{"compound": "tetragonal ordered AgBr0.2I0.8", "space_group": "I4/mmm, #139", "system": "+2% biaxial strain in the (110) plane, other dimensions held", "method": "GFN1-xTB (tight binding)", "calculated E_gap [eV]": 1.6}
{"compound": "hexagonal LaAg3Zn2", "space_group": "P6/mmm, #191", "system": "on the lattice of LaPt3Zn2", "method": "HSEsol", "calculated E_gap [eV]": 0.0}
{"compound": "orthorhombic RbCu2VS4", "space_group": "Ama2, #40", "method": "DFT-HSE06", "calculated E_gap [eV]": 2.2, "expt.": "band gap 1.45 eV (optical measurement)"}
{"compound": "trigonal GeSiC", "space_group": "P3m1, #156", "system": "-2% uniaxial strain along [0001]", "method": "mBEEF", "calculated E_gap [eV]": 0.0}